[the Hubbard-I limit (on PBEsol, with multiplets scaled to measurement)] TaEuO4 (P2/c): valence-band-to-4f charge-transfer energy = 3.49 eV, lanthanide valence in the Hubbard-I approximation = 3
[the Hubbard-I limit (on PBEsol, with multiplets scaled to measurement)] EuLaO2Se (I4mm): valence-band-to-4f charge-transfer energy = 2.2 eV, lanthanide valence in the Hubbard-I approximation = 3
[the Hubbard-I limit (on PBEsol, with multiplets scaled to measurement)] EuBi2O4Cl (P4/mmm): valence-band-to-4f charge-transfer energy = 3.3 eV, lanthanide valence in the Hubbard-I approximation = 3
[the Hubbard-I limit (on PBEsol, with multiplets scaled to measurement)] TiEuNaO4 (Cmcm): valence-band-to-4f charge-transfer energy = 3.39 eV, lanthanide valence in the Hubbard-I approximation = 3